When In9Al2GaAs12 in Cm is calculated with PBE+D3(BJ) (remark: doubtful: the cell isn't fully relaxed), the cell volume per atom is 27 A^3/atom.
When a Pb-on-In substitution (PbIn) (site 6 of 8) in In8Te2Se3S3 in P3m1 (12.5% Pb-doped) is calculated with HSE06 hybrid DFT, the theoretical gap between the highest occupied and lowest unoccupied levels is 0.133 eV, the net spin magnetization integrated over the cell is 1 Bohr magnetons and the largest local spin magnetic moment μ_spin is 0.210 Bohr magnetons.
When In2VPO8 in Amm2 is calculated with DFT (PBEsol), the conduction-band effective mass is 0.52 m0.
We ran r2SCAN meta-GGA on the (100) surface of ScAlPAs in Pmn21 (6.1 Å film) (remark: doubtful: it includes the strain energy of another functional's geometry) and found that its surface energy is 0.7 J m-2.
We ran DFT (PBEsol) on a Nb-on-Ti substitution (NbTi) in C54-titanium disilicide (12.5% Nb-doped) and found that its average DOS within approximately ±0.4 eV of the Fermi level is 0.312 states/eV per atom.
We ran DFT (PBEsol) on InGaTe5(100) surface in I-4 (film 4.0 angstroms in thickness) (remark: doubtful: the cell's symmetry or starting geometry may have kept it from a lower structure) and found that its average distance from each atom to its closest neighbor is 2.706 Å, its separation of the film's two opposite outermost atomic planes is 2.725 Å and its shortest interatomic contact is 2.616 Å.
When a P-on-Sn substitution (PSn) in ordered Sn0.25Ge0.75 in P3m1 (25% P-doped) is calculated with r2SCAN+rVV10, the average DOS within approximately ±0.4 eV of the Fermi level is 0.212 states/eV per atom.
We ran RPBE on CoCu2(100) surface in C2/m (film 6.1 angstroms in thickness) and found that its magnetization M is 0.5 μB/atom.
We ran MACE-MPA-0 (machine-learned potential) on InGa2AsSb2 in P3m1 and found that its cell volume per atom is 30 A^3/atom.
We ran PW91 on NaBaP(10-10) surface in P-62m (film 6.8 angstroms in thickness) and found that its surface energy is 0.7 J m-2.
Measurements on LaAlO3 (perovskite) find a band gap of 5.6 eV (d-state bandgap). We ran DFT-LDA on lanthanum aluminate (LaAlO3) in I4/mcm and found that its theoretical largest energy gap near the Fermi level is 3.473 eV and its theoretical gap between the highest occupied and lowest unoccupied levels is 3.473 eV.
We ran WC on an atomically thin sheet of triarsenic acid (H5As3O10) in P-1 (1L) and found that its theoretical energy band gap is 3.4 eV.
When Al6SbP2As3(10-10) surface in P31m (film 12.0 angstroms in thickness) is calculated with HSE06@PBE, the theoretical energy band gap is 2.2 eV.
We ran MACE-MPA-0 (machine-learned potential) on a neutral O vacancy (next to 1 Ga) in InGaAl2O6 in Cm (30-atom cell, from the pure elements) and found that its formation energy is 4.2 eV.
When MoSi2-type Au2Al(001) surface in I4/mmm (film 8.8 angstroms in thickness) is calculated with EAM (force field), the surface energy is 1.4 J m-2.
We ran DFT (PBEsol) on a N-on-O substitution (NO) (6-fold site) in Sr2HfRuO6 in I4/m (16.7% N-doped) (remark: doubtful) and found that its lattice parameter c is 8.075 Å.
When Pb2CGe(10-10) surface in P63mc (film 10.7 angstroms in thickness) is calculated with DFT (PBE), the work function Φ is 4.3 eV.
We ran MS2 on the (001) surface of rutile GeO2 in P42/mnm (8.7 Å film) (remark: doubtful: it includes the strain energy of another functional's geometry) and found that its surface energy is 2.3 J m-2.
We ran DFT (PBEsol) on AlAg3 in Pm-3m (remark: doubtful) and found that its average DOS within approximately ±0.4 eV of the Fermi level is 0.293 states/eV per atom and its mixing enthalpy (reference states: Al and Ag, both in space group Fm-3m) is -77.55 meV/atom.
When an atomically thin sheet of CoCrS2Br2 in Pmm2 (1L) is calculated with rev-vdW-DF2, the formation energy is -0.7 eV atom⁻¹.
When L12 FeCu3 in Pm-3m is calculated with DFT-LDA (remark: not the ground state), the cell volume per atom is 11 A^3/atom.
We ran DFT-LDA on a Sn-on-Ti substitution (SnTi) (next to 6 N) in Ti2Nb2CN3 in Pmmm (1-in-8 replacement) and found that its average DOS within approximately ±0.4 eV of the Fermi level is 0.384 states/eV per atom.
In experiments on Mg0.5Zn0.5O (alloy, P63mc), the band gap is 4.5 eV (film). When ordered Mg0.5Zn0.5O(11-20) surface in P3m1 (film 6.6 angstroms in thickness) is calculated with DFT (PBE), the theoretical direct band gap is 2.085 eV.
We ran DFT (PBEsol) on Cd substituting for Ga in GaAlB2N4 in P3m1 (1 in 4) (remark: doubtful) and found that its net spin magnetization integrated over the cell is 0.000 Bohr magnetons and its largest local spin magnetic moment μ_spin is 0.000 Bohr magnetons.